DFT-HSE06 run on CrF2 (space group P21/c) finished: a-axis length = 3.595 Å, lattice parameter b = 4.727 Å, unit-cell edge length c = 5.536 Å, ∠(a, c) = 121.41 deg; vs measured: a = 3.505 Å (diffraction cell quoted from ICSD 31827, on the paper's own axes)
revPBE run on AlI₃ (space group No. 14) (remark: it relaxed far from the starting structure) finished: a-axis length = 11.375 Å, lattice parameter b = 8.777 Å, unit-cell edge length c = 14.988 Å, ∠(a, c) = 110.73 deg
RPBE run on rocksalt MnO (space group No. 225) finished: a-axis length = 4.489 Å; vs measured: a = 4.426 Å (rock salt, 298 K, X-ray diffraction)
revTPSS run on KBO₂ (space group No. 167) finished: a-axis length = 12.802 Å, unit-cell edge length c = 7.457 Å; vs measured: a = 12.79, c = 7.33 Å